At the r2SCAN meta-GGA level, a Sb_Hg center in zinc-blende mercury(II) telluride (6.25% Sb-doped) shows a unit-cell parameter a of 6.623 Å, a ⟨d_NN⟩ (dopant site, 4-fold coordination) of 2.999 Å and a ΔV_atom/V_atom of 2.055 %.
At the r2SCAN meta-GGA level, an Ag_Cu center in CrCuInS4 (space group Imma) (1 of 4 replaced) shows a unit-cell parameter a of 7.122 Å, a b of 7.364 Å, a lattice parameter c of 10.35 Å, a ⟨d_NN⟩ (dopant site, 4-fold coordination) of 2.461 Å and a ΔV_atom/V_atom of 2.142 %.
According to r2SCAN meta-GGA, InSe2Y (space group R-3m) has a unit-cell parameter a of 4.137 Å and a lattice parameter c of 23.16 Å.
According to r2SCAN meta-GGA, Mn2PtTi (space group P4/mmm) has a unit-cell parameter a of 3.860 Å and a lattice parameter c of 3.962 Å.
At the HSE06 hybrid DFT level, MgS4Zn3 (space group Cm) shows a unit-cell parameter a of 14.34 Å, a b of 3.879 Å, a lattice parameter c of 6.723 Å, a density ρ of 3.505 g cm⁻³, an average nearest-neighbor distance of 2.360 Å and a lattice angle β of the conventional cell of 117.9 degrees.
According to r²SCAN+D3(BJ), Br2CoO2Sr2 (space group I4/mmm) has a unit-cell parameter a of 4.053 Å and a lattice parameter c of 16.46 Å. Experimentally, it has a = 4.089, c = 16.408 Å (powder X-ray diffraction).
According to DFT (PBEsol), palmierite-type strontium orthovanadate has a unit-cell parameter a of 5.582 Å and a lattice parameter c of 20.05 Å. In the lab, it shows a = 5.621, c = 20.1 Å (powder X-ray diffraction).
At the r2SCAN meta-GGA level, TiSiO4 (titanium orthosilicate) (space group F-43m) shows a unit-cell parameter a of 7.897 Å.
According to r²SCAN+D3(BJ), a Sb_Se center (site 4 of 7) in Al3Ga5Se7Te (space group P3m1) (3.57% Sb-doped) has a unit-cell parameter a of 3.814 Å, a lattice parameter c of 32.30 Å, a ⟨d_NN⟩ (dopant site, 3-fold coordination) of 2.563 Å and a ΔV_atom/V_atom of 0.162 %.
According to r2SCAN meta-GGA, a Nb_Cr center in Ag2Cr2O7 (disilver dichromate) (space group C2/m) (1 of 6 replaced) has a unit-cell parameter a of 7.218 Å, a b of 8.975 Å, a lattice parameter c of 5.046 Å, a ⟨d_NN⟩ (dopant site, 4-fold coordination) of 1.864 Å and a ΔV_atom/V_atom of 0.789 %.
At the r2SCAN meta-GGA level, a Ga_Au center in Ag2Au (space group Fddd) (1 of 8 replaced) shows a unit-cell parameter a of 5.811 Å, a b of 5.810 Å, a lattice parameter c of 24.57 Å, a ⟨d_NN⟩ (dopant site, 12-fold coordination) of 2.889 Å and a ΔV_atom/V_atom of -0.473 %.
According to r2SCAN meta-GGA, Pt substituting for Pd (10-fold site) in Ti3Co2Pd2As4 (space group Pm) (1 in 6) has a unit-cell parameter a of 6.260 Å, a b of 3.777 Å, a lattice parameter c of 7.182 Å, a ⟨d_NN⟩ (dopant site, 10-fold coordination) of 2.751 Å and a ΔV_atom/V_atom of -0.030 %.
According to HSE06 hybrid DFT, an Au_Mg center in MgO3V (space group Cmcm) (1 of 6 replaced) has a unit-cell parameter a of 5.311 Å, a b of 10.19 Å, a lattice parameter c of 5.198 Å, a ⟨d_NN⟩ (dopant site, 5-fold coordination) of 2.527 Å and a ΔV_atom/V_atom of 1.761 %.
According to DFT (PBEsol), Ca4Ag3Bi (space group R-3m) has a unit-cell parameter a of 5.188 Å and a lattice parameter c of 26.34 Å.
At the r2SCAN meta-GGA level, BaO3PtSr (space group C2/m) shows a unit-cell parameter a of 13.58 Å, a b of 4.006 Å and a lattice parameter c of 7.555 Å.
According to r2SCAN meta-GGA, a Nb_Hf center in HfSb (space group P213) (1 of 16 replaced) has a unit-cell parameter a of 5.599 Å, a ⟨d_NN⟩ (dopant site, 13-fold coordination) of 3.184 Å and a ΔV_atom/V_atom of -0.621 %.
According to r2SCAN meta-GGA, BaGe2 (barium digermanide) (space group Pnma) has a unit-cell parameter a of 9.173 Å, a b of 6.849 Å and a lattice parameter c of 11.70 Å.
At the r²SCAN+rVV10 level, Sn substituting for Zn (site 3 of 4) in MgZn2O3 (space group Amm2) (1 in 8) shows a unit-cell parameter a of 4.377 Å, a b of 3.449 Å, a lattice parameter c of 18.40 Å, a ⟨d_NN⟩ (dopant site, 5-fold coordination) of 2.254 Å and a ΔV_atom/V_atom of 4.144 %.
According to r²SCAN+D3(BJ), Ga4In2S3Te3 (space group Cm) has a unit-cell parameter a of 16.83 Å, a b of 3.931 Å, a lattice parameter c of 10.18 Å, a density ρ of 5.046 g cm⁻³, an average nearest-neighbor distance of 2.482 Å and a lattice angle β of the conventional cell of 105.3 degrees.
According to r2SCAN meta-GGA, a Fe_Cu center in CuV5 (space group C2/m) (1 of 4 replaced) has a unit-cell parameter a of 4.216 Å, a b of 12.18 Å, a lattice parameter c of 3.004 Å, a ⟨d_NN⟩ (dopant site, 14-fold coordination) of 2.701 Å and a ΔV_atom/V_atom of -0.836 %.
According to r2SCAN meta-GGA, a Hg_In center in Al4Ca2InPt3 (space group P-4m2) (1 of 4 replaced) has a unit-cell parameter a of 4.261 Å, a lattice parameter c of 10.76 Å, a ⟨d_NN⟩ (dopant site, 8-fold coordination) of 2.826 Å and a ΔV_atom/V_atom of -0.145 %.
According to r2SCAN meta-GGA, a Cd_Ag center in Ag2Br4LiRb (space group I222) (1 of 8 replaced) has a unit-cell parameter a of 7.259 Å, a b of 7.645 Å, a lattice parameter c of 8.543 Å, a ⟨d_NN⟩ (dopant site, 2-fold coordination) of 2.821 Å and a ΔV_atom/V_atom of -0.432 %.
At the r2SCAN meta-GGA level, a Sn_Ge center (site 1 of 2) in CGe3Si4 (space group P-4m2) (1 of 12 replaced) shows a unit-cell parameter a of 3.720 Å, a lattice parameter c of 10.65 Å, a ⟨d_NN⟩ (dopant site, 4-fold coordination) of 2.480 Å and a ΔV_atom/V_atom of 1.739 %.
According to r2SCAN meta-GGA, a Cu_Al center in cubic aluminium antimonide (1 of 27 replaced) has a unit-cell parameter a of 6.166 Å, a ⟨d_NN⟩ (dopant site, 4-fold coordination) of 2.567 Å and a ΔV_atom/V_atom of -0.568 %.